DFT results

crystal	space group	system	theory	result	experiment
PtRh2Ir	I-4m2	-	DFT-PBEsol	lowest optical-branch frequency at the BZ center (negative for an imaginary mode) 149.3 cm⁻¹	-
Al2B3N5	I-4m2	at 4 GPa	DFT-PBEsol	lowest optical-branch frequency at the BZ center (negative for an imaginary mode) 203.5 cm⁻¹; average high-frequency dielectric constant 4.795; direction-averaged n(0) 2.190; linear birefringence (e-ray index minus o-ray index) -0.016	-
AgCl3	R-3m	-	BEEF-vdW	lowest optical-branch frequency at the BZ center (negative for an imaginary mode) -81.24 cm⁻¹	-
AgCuCdSiSe4	I-4	+3.6% uniaxial strain along [110]	SevenNet-0 (machine-learned potential)	lowest optical-branch frequency at the BZ center (negative for an imaginary mode) 36.32 cm⁻¹	-
CdKPO4	I-4	-	DFT-PBEsol	lowest optical-branch frequency at the BZ center (negative for an imaginary mode) 49.85 cm⁻¹; average high-frequency dielectric constant 2.534; direction-averaged n(0) 1.592; linear birefringence (e-ray index minus o-ray index) -0.009	-
InGa4N2As3	R3m	at 6 GPa	optPBE-vdW	lowest optical-branch frequency at the BZ center (negative for an imaginary mode) 24.46 cm⁻¹	-
CuInCa2P2	P-6m2	-	DFT-PBEsol	lowest optical-branch frequency at the BZ center (negative for an imaginary mode) -142.9 cm⁻¹	-
AlCa3N3	P4/mmm	+2% uniaxial strain along [001], other dimensions held	DFT-PBEsol	lowest optical-branch frequency at the BZ center (negative for an imaginary mode) 116.3 cm⁻¹	-
Zn2AgI5	P1	-	DFT-PBEsol	lowest optical-branch frequency at the BZ center (negative for an imaginary mode) 21.20 cm⁻¹; average high-frequency dielectric constant 4.760; direction-averaged n(0) 2.182	-
YZrSb2	R-3m	-	optB88-vdW	lowest optical-branch frequency at the BZ center (negative for an imaginary mode) 118.1 cm⁻¹	-
Ag2Li4La	I4/mmm	-	PET-OMAD-S (machine-learned potential)	lowest optical-branch frequency at the BZ center (negative for an imaginary mode) 36.03 cm⁻¹	-
n = 2 Ruddlesden–Popper Ti2Sr3O7	-	-0.8% biaxial strain in the (001) plane	r²SCAN+D3(BJ)-ATM	lowest optical-branch frequency at the BZ center (negative for an imaginary mode) 94.18 cm⁻¹; average high-frequency dielectric constant 4.916; direction-averaged n(0) 2.217; linear birefringence (e-ray index minus o-ray index) -0.053	unstrained Ti2Sr3O7 (I4/mmm): electronic permittivity = 4.7 (powder, infrared reflectivity fit)